fluorite-type SnO2 (Fm-3m) was studied in PBEsol (remark: doubtful: the gap is so narrow that the bands may be crossed or inverted), where its calculated electronic band gap equals 0.07 eV. In experiments on SnO2 (phase not stated), the band gap is 3.5 eV (before swift heavy ion irradiation). Within PBEsol, Au4PbBi (F-43m) (+1.6% biaxial strain in the (001) plane) is found to have a calculated electronic band gap of 0.00 eV. Within HSE03, LuNbO4 (P-4m2) is found to have a calculated electronic band gap of 2.72 eV. Ga2AlP2As (P3m1) (+2% uniaxial strain along [1-100]) was studied in r2SCAN+D3(BJ), where its calculated electronic band gap equals 1.70 eV. Within LDA, MoSn2S2Se4 (P-3m1) is found to have a calculated electronic band gap of 0.00 eV. Zr2Ta3C5 (R-3m) (-3.6% biaxial strain in the (0001) plane) was studied in PBE, where its calculated electronic band gap equals 0.00 eV. A 2D slab of ScGe2SbSe5 was studied in HSE06, where its calculated electronic band gap equals 0.96 eV. Within PBEsol, Ti5CN4 (R-3m) (+2% biaxial strain in the (0001) plane) is found to have a calculated electronic band gap of 0.00 eV. NbMoN2 (P-3m1) was studied in PBE+SOC, where its calculated electronic band gap equals 0.00 eV. sellaite (MgF2) was studied in PBEsol, where its calculated electronic band gap equals 6.87 eV. Measurements on it find an optical gap of 11.8 eV (single crystal). TiSi3O8 (C2) (on the lattice of GeSi3O8) was studied in r²SCAN, where its calculated electronic band gap equals 4.78 eV. CaHfO3 (Pm-3m) (on the lattice of CaTiO3) was studied in r²SCAN, where its calculated electronic band gap equals 4.49 eV. Within vdW-DF2, Tl2Al2SSe3 (P3m1) is found to have a calculated electronic band gap of 0.70 eV. Within LDA, a 2D slab of SnO (+0.5% biaxial strain in its plane) is found to have a calculated electronic band gap of 2.35 eV. Within PBEsol, Sr2H2ClBr (P4mm) (+0.8% uniaxial strain along [100]) is found to have a calculated electronic band gap of 3.67 eV. Within PBEsol, IrSi (P63mc) is found to have a calculated electronic band gap of 0.00 eV. Within revPBE, TiO (P-62m) is found to have a calculated electronic band gap of 0.00 eV. Within PBEsol, ordered Ga0.125Al0.875N (Pmm2) (+1.5% uniaxial strain along [001]) is found to have a calculated electronic band gap of 3.01 eV. Within LDA, YScSi2O7 (C2) (+1.5% biaxial strain in the (001) plane) is found to have a calculated electronic band gap of 4.41 eV. Within PBE0, Pb3Zr2TiO9 (Amm2) (at 4 GPa) is found to have a calculated electronic band gap of 4.66 eV. Within r2SCAN+rVV10, GeSn2C2 (Imm2) (at 0.5 GPa) is found to have a calculated electronic band gap of 0.00 eV. Cd2Zn3SeTe4 (R3m) (at 1 GPa) was studied in rev-vdW-DF2, where its calculated electronic band gap equals 0.39 eV. Within r²SCAN, Mn3Co3Sn2 (Amm2) is found to have a calculated electronic band gap of 0.00 eV. marcasite-type RuSb2 (Pnnm) (+2.4% biaxial strain in the (001) plane, other dimensions held) was studied in LDA (remark: doubtful: the gap is so narrow that the bands may be crossed or inverted), where its calculated electronic band gap equals 0.03 eV. In experiments on unstrained RuSb2 (marcasite, Pnnm), the band gap is 0.29 eV (single crystal, electrical resistivity). Within r²SCAN, MgTl2As2 (R-3m) (on the lattice of MgAl2As2) is found to have a calculated electronic band gap of 0.00 eV. Within rev-vdW-DF2, β-SnSe (-2% biaxial strain in the (010) plane) is found to have a calculated electronic band gap of 0.00 eV. In experiments on unstrained SnSe (Pnma), the band gap is 0.9 eV (indirect). A sheet of W2Se3S was studied in PBE, where its calculated electronic band gap equals 1.59 eV. Within PBE, Rb3TiF7 (P4/mbm) (-1.5% uniaxial strain along [100], other dimensions held) is found to have a calculated electronic band gap of 3.10 eV. Within HSE06@PBE, Tl2Ga2SeTe3 (Fmm2) (remark: doubtful: the k-points may have missed a band edge, or a crossing of bands) is found to have a calculated electronic band gap of 0.61 eV. Within r2SCAN+rVV10, GeSnS3Se (P3m1) (-4.5% biaxial strain in the (0001) plane) is found to have a calculated electronic band gap of 0.00 eV. ordered In1.5Ga0.5S3 (R3) (+3% biaxial strain in the (0001) plane) was studied in r²SCAN, where its calculated electronic band gap equals 0.58 eV. Within HSE06@PBE, ordered Hf0.75Zr0.25O2 (Amm2) (+1.6% biaxial strain in the (001) plane, other dimensions held) is found to have a calculated electronic band gap of 6.15 eV.